Calculated properties

BaPtMnGa (Cm) | SevenNet-l3i5 (machine-learned potential) | volume: 25.5 Å³/atom
SrCa5Ag6 intermetallic (P2/m), neutral Ag-site vacancy (next to 6 Ag, 6 Ca and 2 Sr), 24-atom simulation cell, with respect to the elemental phases | optB88-vdW (remark: doubtful: it includes the strain energy of another functional's geometry) | defect formation energy: 0.86 eV
barium oxide (BaO2) (Pnma) | DD-RSH-CAM | median energy of the optical transitions: 13.16 eV
Ca6ZnGa intermetallic (I4/mmm), (100) surface, film thickness 13.1 Å | r2SCAN | work function: 2.93 eV
NbPtCu4 intermetallic (F-43m), neutral Pt-site vacancy, 24-atom simulation cell, with respect to the elemental phases | PET-OMAD-S (machine-learned potential) | defect formation energy: 3.69 eV
ScRuIn (I4mm), (110) surface, 11.8 Å film | r2SCAN | mean distance to the nearest neighbour: 2.697 Å | distance between the film's outermost nuclei: 9.781 Å | shortest distance between two atoms: 2.544 Å
barium lanthanum zinc silicide (BaLaZn2Si2) (P-3m1) | MACE-MPA-0 (machine-learned potential) | bulk modulus: 49 GPa
NbMo3 intermetallic (P4/mmm), substitutional Hf on the Nb site, site fraction 1/8 | r2SCAN | lattice constant a: 4.510 Å | lattice constant c: 3.189 Å | mean distance from the doped site to its 8 nearest neighbours: 2.790 Å | change in volume per atom: 0.425 %
ScZr12Al3 intermetallic (P4/mmm), neutral Zr-site vacancy (site 4 of 5), 32-atom host supercell | HSE06 | density of states within about 0.4 eV of the Fermi level: 0.802 states/eV per atom
Ir2Cu3Al3 intermetallic (P3m1), (11-20) surface, film thickness 4.2 Å | HSE06 | work function: 4.51 eV
gold cobalt fluoride (AuCoF6) (P-1), nanosheet, thickness 1 layer | r2SCAN | ionization energy: 8.71 eV
AuBi intermetallic (P63/mmc), (10-10) surface, film thickness 4.0 Å | HSEsol | calculated band gap: 0.00 eV
Cd2SiO4 (Fddd), (001) surface, 8.9 Å film | PBEsol | ionization energy: 6.78 eV
barium cobalt oxide (BaCoO2) (P3121) | PBEsol | net moment: 0.75 μB/atom
K2MgC2O6 (R-3m), substitutional Al on the C site, site fraction 1/8 | DSH | calculated widest gap near the Fermi level: 5.434 eV | calculated gap between filled and empty levels: 2.916 eV | largest spin moment on one atom: 0.331 μB
Hf2MoPd intermetallic (P4/mmm) | PET-OMat-S (machine-learned potential) | volume: 18.2 Å³/atom
In4Al3As6Sb (Cm), substitutional Sn on the In site (site 1 of 4), site fraction 1/12 | HSE06 (remark: doubtful: it includes the strain energy of another functional's geometry) | substitution energy: 1.41 eV
CsNiF3 (R3m) | LDA+U | largest spin moment on one atom: 1.744 μB; vs expt.: CsNiF3 (P63/mmc): ordered moment 2.26 μB (for Ni, neutron diffraction)
Y2Pd2Cu3 intermetallic (C2/m), (100) surface, film thickness 4.4 Å | SG4 | calculated band gap: 0.00 eV
strontium palladium telluride (SrPdTe) (P63/mmc), substitutional I on the Te site, site fraction 1/18 | r2SCAN (remark: doubtful) | substitution energy: 1.58 eV
LaRu2GeSi (I4mm) | r2SCAN | density of states within about 0.4 eV of the Fermi level: 0.443 states/eV per atom
Co5Ag3 intermetallic (P1), substitutional Mg on the Ag site (next to 6 Ag and 6 Co), site fraction 1/12 | PBEsol | lattice constant a: 2.621 Å | lattice constant b: 4.601 Å | lattice constant c: 8.917 Å | mean distance from the doped site to its 12 nearest neighbours: 2.664 Å | change in volume per atom: -0.299 %
Ga3P2As (Cc), (010) surface, film thickness 11.7 Å | r²SCAN+D4 | surface energy: 0.96 J/m2
Sc2HfN3 (P-3m1), neutral C interstitial, 24-atom cell, from the pure elements | HSE06 (remark: doubtful: it includes the strain energy of another functional's geometry) | defect formation energy: 5.26 eV